Calculated properties

We ran DFT-LDA on Ti2Ni2GeSi in No. 11 (+1% biaxial strain in the (010) plane) and found that its atomic volume is 12.8 Å³/atom.

We ran GGA-PBE on NdGaO3 in No. 221 and found that its atomic volume is 11.7 Å³/atom. Measurements on NdGaO3 (Pnma) find a volume of 11.44 Å³/atom (diffraction).

We ran GGA-PBE on AgNiP in No. 62 and found that its atomic volume is 14.1 Å³/atom.

When K3NaCr2O8 in P-3m1 (+2% biaxial strain in the (10-10) plane) is calculated with GGA-PBEsol, the atomic volume is 16.1 Å³/atom. Measurements on unstrained K3NaCr2O8 (P-3m1) find a volume of 15.97 Å³/atom (diffraction).